Calculated properties

1. fergusonite LaNbO4 in C2/c: HSE06+D3 high-frequency dielectric constant ε∞ 4.24
2. orthorhombic Cs3Cu2I5 in Pnma: r2SCANh unit-cell edge length a 10.282 Å, cell length b 11.740 Å, lattice constant c 14.460 Å [lab value: a = 10.174, b = 11.653, c = 14.362 Å (diffraction, on the paper's own axes)]
3. rutile MnF2 in P42/mnm: LAK calculated band gap Eg 2.94 eV [lab value: band gap 9.0 eV (rutile)]
4. AuBe5-type Ni5Zr in F-43m: LAK atomic volume 13.0 A^3/atom
5. defect chalcopyrite HgIn2Te4, at the r2SCAN+rVV10 geometry: DD-r2SCANH with spin-orbit coupling calculated band gap Eg 1.15 eV [lab value: band gap 0.86 eV (defect chalcopyrite, 298 K, structure assignment uncertain)]
6. monoclinic Bi2Mo3O12 in P2_1/c: PBE+D3 (remark: D3 may have made this false; it relaxed far from the starting structure; of the electrons alone, at long wavelengths) refractive index (RI) 2.30, double refraction 0.124
7. monoclinic CeClMoO4 in Pc: optB88-vdW site-resolved spin magnetic moment of Ce 0.81 μB, site-resolved spin magnetic moment of Mo 0.07 μB
8. tetragonal Ba2NbO6Tb in I4/m: revPBE+D3 high-frequency dielectric constant ε∞ 4.82
9. cubic STh in Fm-3m: r2SCANh atomic volume 23.3 A^3/atom [lab value: volume 22.93 Å³/atom (diffraction)]
10. L21 Ni2SnV: MS2 unit-cell edge length a 5.971 Å [lab value: a = 6.035 Å (diffraction)]
11. monoclinic BBr3O7Pb7 in C2/c, r2SCAN-optimized structure: r2SCANh calculated band gap Eg 2.89 eV
12. spinel Cr2HgS4: GGA-PBEsol unit-cell edge length a 10.161 Å [lab value: a = 10.252 Å (normal cubic spinel, 300 K, powder XRD)]